HSE03 predicts that a neutral As vacancy in YbZn2As2 (P-3m1) (30-atom cell) (remark: doubtful) has a DOS near EF (about ±0.4 eV) of 0.271 states/eV per atom.
HISS+SOC gives a freestanding sheet of ZrPt4S5Se5 (Cm, #8) (1L nanosheet) (remark: doubtful) an ionization energy of 6.5 eV.
r2SCAN+D3(BJ)-ATM gives a neutral Ga interstitial (Ga_i) in SrGa2B2O7 (Cmcm, #63) (simulation box of 48 atoms) a calculated largest gap near EF of 2.043 eV and a calculated highest occupied to lowest unoccupied eigenvalue gap of 0.859 eV.
DFT-PBEsol predicts that Sn substituting for Pb in Na2Pb2S3 (P-1) (1 in 10) has a substitution energy E_sub of 0.2 eV.
PET-OMat-S (machine-learned potential) gives CaAg2Ga (R-3m, #166) a compression modulus of 38 GPa.
TASK gives MgNbRuAl (F-43m, #216) a calculated energy band gap of 0.6 eV.
BEEF-vdW predicts that CdSnBi2 (I-42d, #122) (remark: doubtful: it includes the strain energy of another functional's geometry) has an enthalpy of formation of 0.1 eV per atom.
PET-OMat-S (machine-learned potential) gives RhCo5Ni2 (Pmmn, #59) (remark: without LO-TO splitting) a highest Γ-point phonon frequency of 271 cm-1.
TM gives LaPt2Al3 (P6/mmm, #191) a DOS near EF (about ±0.4 eV) of 0.524 states/eV per atom.
DFT-HSE06 gives the (010) surface of Ag2SiTe3 (Cmc21, #36) (3.8 Å thick layer) a calculated energy band gap of 2.0 eV.
DFT-PBEsol predicts that N-site C (C_N) in Ti3TaN (Pm-3m, #221) (1 in every 8 substituted) has a DOS near EF (about ±0.4 eV) of 0.676 states/eV per atom.
PET-OMat-S+D3(BJ) (machine-learned potential) gives a neutral Sn vacancy in CsKZnSn (P21/m) (32-atom cell, from the pure elements) a formation energy of 1.8 eV.
TM gives Ti-site vanadium (next to 8 Al and 4 Ti) in Ti3InAl2 (P4/mmm, #123) (1 in every 12 substituted) a DOS near EF (about ±0.4 eV) of 0.822 states/eV per atom.
DFT-HSE06 gives Na2NiPbO4 (P2/m, #10) a calculated highest occupied to lowest unoccupied eigenvalue gap of 2.068 eV and a largest single-site spin moment (m_max) of 1.744 μB.
DFT-HSE06 gives the (110) surface of Fe4NiAl5 (P4/mmm, #123) (8.1 Å thick layer) a calculated energy band gap of 0.0 eV.
HSEsol predicts that V2Mo3Cr4 (P-3m1, #164) has a DOS near EF (about ±0.2 eV) of 0.388 states/eV per atom.
DFT-PBEsol gives the (010) surface of MnSbSe2Br (Pnma) (7.9 Å film) (remark: not the ground state) a net magnetic moment μ of 1.0 μB per atom.
DFT-HSE06 predicts that In2AlGa3P4As2 (C2, #5) has an enthalpy of formation of -0.5 eV per atom.
DFT-r2SCAN gives the (001) surface of Ru5Ir6Co (Immm) (11.3 Å film) an average nearest-neighbor distance ⟨dNN⟩ of 2.597 angstrom, a slab thickness d between the centres of the outermost atoms of 9.441 angstrom and a minimum distance between any two atoms of 2.558 angstrom.
TASK predicts that Al-site As (As_Al) (site 3 of 3) in WAl5 (P6322, #182) (x_As = 10%) has a DOS near EF (about ±0.4 eV) of 0.252 states/eV per atom.
LAK predicts that the (11-20) surface of InAl4P4As (R3m, #160) (4.0 Å thick layer) has a CBM depth below vacuum of 3.5 eV.
v2-sregTM gives In6N3PAs2 (P3m1, #156) a DOS near EF (about ±0.4 eV) of 0.127 states/eV per atom.
r2SCAN-L gives a neutral S interstitial in Zn6S5Se (P1) (36-atom cell) a calculated largest gap near EF of 1.615 eV and a calculated highest occupied to lowest unoccupied eigenvalue gap of 1.615 eV.
SevenNet-0 (machine-learned potential) gives the (11-20) surface of Ba5Sr2 (R-3m, #166) (6.8 Å thick layer) a surface energy γ of 0.1 J m-2.
DFT-r2SCAN gives a neutral vacant As site (Va_As) (site 2 of 4) in InAl3As4 (P3m1, #156) (relative to the pure elements, supercell of 32 atoms) a formation energy of 3.9 eV.
DFT-PBEsol predicts that Hf5ZrRu6 (Cmmm) has a volume of 17 Å³ per atom.
DFT-r2SCAN predicts that Sn-site Mg (Mg_Sn) in A15 Ta3Sn (1 in every 8 substituted) has a lattice constant a of 5.291 angstrom, a mean distance between the dopant and its 12 nearest neighbours of 2.946 angstrom and a relative change in volume per atom of -0.154 %.
DFT-PBEsol gives the (11-20) surface of SrHfSb2 (R-3m, #166) (6.3 Å thick layer) a surface energy γ of 0.9 J m-2.
DFT-HSE06 predicts that the (100) surface of YBiV2O8 (I-4m2) (3.6 Å film) has a calculated energy band gap of 4.7 eV. Experiment gives bulk Bi0.5Y0.5VO4 (alloy, I41/amd) a band gap of 2.7 eV (diffuse reflectance onset).
DFT-r2SCAN gives the (010) surface of Co2AgCu2Al5 (Cm) (4.0 Å film) a work function Φ of 4.4 eV.
DFT-PBEsol gives Zr3VMo2Ge4 (Amm2, #38) a volume of 17 Å³ per atom.
DFT-r2SCAN gives Hf-site Zr (Zr_Hf) in Hf2Cr3Mn (R-3m, #166) (1 in every 8 substituted) a substitution energy E_sub of 0.2 eV.